First-principles data

According to r2SCAN+D3(BJ), C₁₈H₁₀F₃NO₆S₄ (P1̄) (under 3 GPa pressure) (remark: without LO-TO splitting) has a highest zone-center phonon of 3250 cm-1.
According to SevenNet-l3i5 (machine-learned potential), Fe3 Ni5 Pt2 (P4/mmm) (remark: without LO-TO splitting) has a highest zone-center phonon of 326 cm-1.
According to PBEsol, Ag1 Co4 Fe1 (Pmm2) (remark: without LO-TO splitting) has a highest zone-center phonon of 272 cm-1.
According to MACE-MPA-0 (machine-learned potential), Ge1 O5 Ti1 Zn1 (C2/c) (remark: without LO-TO splitting) has a highest zone-center phonon of 809 cm-1.
According to PBEsol, Ag1 Ca1 Ga3 (I4̄m2) (remark: without LO-TO splitting) has a highest zone-center phonon of 238 cm-1.
According to PET-OMat-S (machine-learned potential), Au9 Mn1 Ta2 (P4/mmm) (remark: without LO-TO splitting) has a highest zone-center phonon of 125 cm-1.
At the Stillinger-Weber (force field) level, Hg3 S1 Te3 Zn1 (R3m) (remark: without LO-TO splitting) shows a highest zone-center phonon of 323 cm-1.
At the PET-OMat-S (machine-learned potential) level, Au2 Co1 Ta3 Zn6 (Cmmm) (remark: not the ground state; without LO-TO splitting) shows a highest zone-center phonon of 197 cm-1.
At the PET-MAD-S 1.6 (machine-learned potential) level, Ba1 F1 Sc1 Si1 (P4/nmm) (remark: without LO-TO splitting) shows a highest zone-center phonon of 304 cm-1.
At the PBEsol level, NaAlTiSe4 (I-4) (remark: without LO-TO splitting) shows a highest zone-center phonon of 357 cm-1.
According to PBEsol, delafossite copper indium oxide (remark: without LO-TO splitting) has a highest zone-center phonon of 656 cm-1. In the lab, it shows a highest zone-centre phonon of 678 cm⁻¹ (3-layer polytype, powder, Raman).
At the Stillinger-Weber (force field) level, 2H-zinc(II) sulfide ((112̄0) in-plane biaxial strain of +3%, no out-of-plane cell relaxation) (remark: without LO-TO splitting) shows a highest zone-center phonon of 449 cm-1. As measured, unstrained ZnS (F-43m) has a highest zone-centre phonon of 277.5 cm⁻¹ (16 K, Raman scattering).
According to r2SCAN+D3(BJ), C₆H₄S₄ (P2₁/c) (under 3 GPa pressure) (remark: without LO-TO splitting) has a highest zone-center phonon of 3248 cm-1.
At the r2SCAN level, BaLaPt (P4/nmm) (remark: without LO-TO splitting) shows a highest zone-center phonon of 128 cm-1.
According to PET-OMat-S (machine-learned potential), Au3 In4 Sn1 (P4mm) (remark: without LO-TO splitting) has a highest zone-center phonon of 122 cm-1.
At the PET-MAD-S 1.6 (machine-learned potential) level, Sr₃Bi₂ (tristrontium dibismuthide) (R3̄) (remark: without LO-TO splitting) shows a highest zone-center phonon of 143 cm-1.
According to PBEsol, ordered Mg₀.₅Zn₀.₅O (I4̄2d) ((001)-plane biaxial strain: -0.75%) (remark: without LO-TO splitting) has a highest zone-center phonon of 551 cm-1.
According to rVV10, rhombohedral arsenic (under uniaxial strain of +2% in the [11̄00] direction, other dimensions fixed) (remark: without LO-TO splitting) has a highest zone-center phonon of 239 cm-1. Experiment gives unstrained As (A7, R-3m) a highest zone-centre phonon of 257 cm⁻¹ (A1g mode, approximate, Raman spectroscopy).
At the PBEsol level, P2 Pb1 Si1 (I4̄2d) (remark: without LO-TO splitting) shows a highest zone-center phonon of 492 cm-1.
At the PET-OMAD-S (machine-learned potential) level, Pb2SnS2Te (P-3m1) (remark: without LO-TO splitting) shows a highest zone-center phonon of 197 cm-1.
At the vdW-DF level, NiAl3 (Pmmm) (remark: without LO-TO splitting) shows a highest zone-center phonon of 364 cm-1.
At the PBEsol level, Mo3 Pt5 (Pbam) (remark: without LO-TO splitting) shows a highest zone-center phonon of 230 cm-1.
According to SevenNet-0 (machine-learned potential), Ge3 N4 O2 Si1 (P1) (remark: without LO-TO splitting) has a highest zone-center phonon of 925 cm-1.
According to PBEsol, Cl4 In2 Sn1 (C2/m) (remark: without LO-TO splitting) has a highest zone-center phonon of 197 cm-1.
According to PBEsol, Cr1 Mo1 V8 (C2/m) (remark: without LO-TO splitting) has a highest zone-center phonon of 288 cm-1.
According to EAM (force field), Ag4 Ni1 (I4/mmm) (remark: without LO-TO splitting) has a highest zone-center phonon of 204 cm-1.
According to PET-OMat-S+D3(BJ) (machine-learned potential), C₂H₆Br₅SeTa (Cmc2₁) (remark: without LO-TO splitting) has a highest zone-center phonon of 3108 cm-1.
According to PET-OMAD-S+D3(BJ) (machine-learned potential), C₁₀H₄N₂S₂ (P1̄) (remark: without LO-TO splitting) has a highest zone-center phonon of 3105 cm-1.
According to SevenNet-0 (machine-learned potential), BaLa2SnO6 (P4/mmm) (remark: without LO-TO splitting) has a highest zone-center phonon of 489 cm-1.
According to HSE06, CoCuSn6 (R-3) (remark: without LO-TO splitting) has a highest zone-center phonon of 252 cm-1.
According to PET-OMat-S (machine-learned potential), Ni3Ir2Co5 (P3m1) (remark: without LO-TO splitting) has a highest zone-center phonon of 285 cm-1.
According to PET-OMat-S (machine-learned potential), Pd4In3Sn3 (P3m1) (remark: without LO-TO splitting) has a highest zone-center phonon of 160 cm-1.